PET-OMat-S (machine-learned potential) run on rhombohedral LaCo2Al (R-3m) (remark: without LO-TO splitting) finished: top optical phonon = 356 cm⁻¹
MACE-MPA-0 (machine-learned potential) run on rhombohedral AlV3O6 (R3) (remark: not the ground state; without LO-TO splitting) finished: top optical phonon = 684 cm⁻¹
PET-OMat-S (machine-learned potential) run on Cd3Hg3Se5Te (P3m1), -1.5% biaxial strain in the (10-10) plane (remark: without LO-TO splitting) finished: top optical phonon = 178 cm⁻¹
r2SCAN+D3(BJ) run on WSTe (R3m), +2% biaxial strain in the (0001) plane (remark: without LO-TO splitting) finished: top optical phonon = 396 cm⁻¹
DFT-PBEsol run on monoclinic BiAlS3 (P21/m) (remark: without LO-TO splitting) finished: top optical phonon = 419 cm⁻¹
DFT-HSE06 run on tetragonal WPd3 (I4/mmm), +1% axial strain in the [110] direction (remark: without LO-TO splitting) finished: top optical phonon = 236 cm⁻¹
r2SCAN+D3(BJ) run on orthorhombic Rb2PdS2 (Immm) (remark: without LO-TO splitting) finished: top optical phonon = 322 cm⁻¹
DFT-r2SCAN run on Na3Ca3AsSb2 (P-62m) (remark: without LO-TO splitting) finished: top optical phonon = 230 cm⁻¹
DFT-PBEsol run on monoclinic AlIn3P3Sb (Pm) (remark: without LO-TO splitting) finished: top optical phonon = 414 cm⁻¹
PET-OMAD-S+D3(BJ) (machine-learned potential) run on tetragonal mercury(I) iodide (I4/mmm) (remark: without LO-TO splitting) finished: top optical phonon = 205 cm⁻¹ [experiment: highest zone-centre phonon 194 cm⁻¹ (Raman and infrared spectroscopy)]
PET-OMAD-S (machine-learned potential) run on LiCuGa2Se4 (I-42m), +1% uniaxial strain along [100], other dimensions held (remark: without LO-TO splitting) finished: top optical phonon = 379 cm⁻¹
PET-OMat-S (machine-learned potential) run on elpasolite-type Cs2NaAlF6, under biaxial strain of -1% in the (001) plane (remark: without LO-TO splitting) finished: top optical phonon = 500 cm⁻¹